Calculated properties

r2SCAN+SOC predicts that gurimite (barium orthovanadate) (-0.5% biaxial strain parallel to (0001)) has an average volume per atom of 15.8 Å³ per atom. In the lab, unstrained Ba3V2O8 (R-3m) shows a volume of 15.70 Å³/atom (diffraction).
rVV10 gives PtTa2S3Se3 (space group P3m1) a density of electronic states g(E) within roughly 0.2 eV on either side of the Fermi level of 0.473 states/eV per atom, a G_Hill of 25.07 GPa, a modulus of elasticity (Hill average) of 63.28 GPa, an elastic constant C11 of 133.2 GPa, an elastic constant C12 of 36.89 GPa and an elastic constant C13 of 19.17 GPa.